La2PbSnO6 in R-3
functional: PBEsol
min. optical phonon freq. at Γ (imag. as negative): 78.47 1/cm
average electronic part of the relative permittivity: 5.196
static refractive index n(0) averaged over directions: 2.280
birefringence n∥ − n⊥ relative to the optic axis: -0.198

monoclinic hafnium oxide in P2₁/c
functional: PBE
remark: doubtful
hole conductivity effective mass (directional harmonic mean): 2.491 m0

Co₃PdSi₄ in R3
functional: GFN1-xTB (tight binding)
remark: without LO-TO splitting
highest Γ-point phonon frequency: 380 1/cm

rock-salt tin telluride in Fm3̄m
functional: LDA
vL (polycrystal): 3.801 km/s
transverse wave speed cT in a polycrystalline solid: 2.238 km/s
Debye temperature from elastic constants: 235.5 K
expt.: longitudinal speed of sound 3250 m/s, or 3.25 km/s (ultrasonic pulse echo), transverse speed of sound 1750 m/s (ultrasonic pulse echo), Debye temperature 150 K (rock salt, 300 K)

Li2TiO3 in C2/c
functional: CHGNet 0.3.0 (machine-learned potential)
V/N: 9.0 Å3/atom

NbWS₂Se₂, 2D form, uniaxially strained by +0.5% along a shortest lattice vector
functional: PBE
remark: doubtful
E_vac − EF: 5.36 eV

germanium dioxide in P6₃22
functional: PBE
remark: doubtful
min. optical phonon freq. at Γ (imag. as negative): -97.81 1/cm

PbZn₄Se₅ in I4/mmm, keeping the PbSn₄Se₅ lattice
functional: PBEsol
computed band gap: 0.00 eV

epsilon-iron monosilicide in P2₁3, biaxially strained by +2% in the (111) plane
functional: SevenNet-l3i5 (machine-learned potential)
strain energy: 8.502 meV atom⁻¹
average in-plane stress (σxx + σyy)/2 (tensile > 0): 5.982 GPa

NbOTe in Cmmm
functional: SevenNet-0 (machine-learned potential)
Voigt–Reuss–Hill shear modulus: 21.13 GPa
Young's modulus E in the Hill approximation: 58.03 GPa

MgZnSSe in P3m1
functional: GW (G0W0 from PBEsol)
computed direct gap Eg,dir: 3.228 eV

Mo₂PtAg in Pmm2, -2% uniaxial deformation along [001]
functional: PBE
electronic density of states near the Fermi level (within about 0.2 eV): 0.642 states/eV per atom
average band velocity magnitude at EF: 3.566 10⁵ m/s
strain energy: 5.978 meV atom⁻¹
applied uniaxial stress (σ > 0 for tension): -6.118 GPa

SiGe₅N₈ in Pm, -1% uniaxial deformation along [010]
functional: PBEsol
unit-cell edge length a: 7.985 angstrom
b-axis lattice constant: 3.022 angstrom
lattice parameter c: 7.999 angstrom
D_calc: 4.994 g/cc
mean nearest-neighbour (NN) spacing: 1.802 angstrom
shortest Ge–neighbor distance in the first coordination shell: 1.815 angstrom

HfMo₃O₈ in Immm
functional: SevenNet-l3i5 (machine-learned potential)
remark: without LO-TO splitting
highest Γ-point phonon frequency: 756 1/cm

InBiO₄ in Cmcm
functional: LDA
remark: doubtful
electronic density of states near the Fermi level (within about 0.4 eV): 0.061 states/eV per atom

titanium trialuminide in Pmm2
functional: PBE
bulk modulus B: 97 GPa
expt.: TiAl3 (I4/mmm): bulk modulus 97 GPa (ultrasonic pulse echo)

ZrNb₂Mo₃Co₇ in R3m
functional: SevenNet-l3i5 (machine-learned potential)
min. optical phonon freq. at Γ (imag. as negative): 81.82 1/cm

tetragonal PbTiO3 in P4mm, at 8 GPa
functional: PBE
V/N: 12.2 Å3/atom
expt.: PbTiO3 (P4mm) at ambient pressure: volume 12.67 Å³/atom (158 K, diffraction)

CsNaH2 in R-3m
functional: PBEsol
computed direct gap Eg,dir: 2.254 eV

InGa₄N₅ in R3m
functional: SevenNet-0 (machine-learned potential)
V/N: 12.6 Å3/atom

orthorhombic barium titanate, biaxially strained by +1.5% in the (010) plane
functional: PET-OMat-S+D3(BJ) (machine-learned potential)
strain energy: 5.282 meV atom⁻¹
average in-plane stress (σxx + σyy)/2 (tensile > 0): 4.123 GPa

TaNbO5 in P21/m, +1.5% biaxial strain in the (001) plane
functional: HSE06@PBE
computed band gap: 3.54 eV

SnZr₃SSe₇ in P3m1
functional: GFN1-xTB (tight binding)
remark: doubtful: it relaxed to a cell whose proportions differ from the given one's by over 8%
V/N: 22.9 Å3/atom

rhenium sulfide selenide, 2D form
functional: PBEsol
electronic density of states near the Fermi level (within about 0.2 eV): 0.740 states/eV per atom

TiMoRu₂ in P4/mmm
functional: PBE
electronic density of states near the Fermi level (within about 0.2 eV): 0.745 states/eV per atom
average band velocity magnitude at EF: 4.396 10⁵ m/s

SnSeS, 2D form, both in-plane lattice constants changed by +1.5%
functional: HSE06@PBE
electron affinity (EA): 5.05 eV

MgCuPCl in Pmm2, at 3 GPa
functional: LDA
electronic density of states near the Fermi level (within about 0.2 eV): 0.218 states/eV per atom
average band velocity magnitude at EF: 5.176 10⁵ m/s

GeSi2N4 in Pm, -1.2% biaxial strain in the (100) plane
functional: LDA
electron effective mass m*: 0.43 m0

ZrWO₅ in I4mm
functional: PBE
remark: doubtful
hole conductivity effective mass (directional harmonic mean): 1.631 m0

SrCaSn₂O₆ in Fm3̄m
functional: SCAN
computed band gap: 2.30 eV

W₄S₅Se₃ in P3m1, -3% biaxial strain in (0001), no Poisson relaxation
functional: HSE06@PBE
computed direct gap Eg,dir: 2.234 eV

Fe3ZnC in Pm-3m, +0.8% biaxial strain in the (001) plane
functional: PBE
D_calc: 7.420 g/cc
mean nearest-neighbour (NN) spacing: 2.052 angstrom
shortest C–neighbor distance in the first coordination shell: 1.884 angstrom
maximum distance from C to its first-shell neighbors: 1.907 angstrom
out-of-plane strain normal to (001): -0.452 %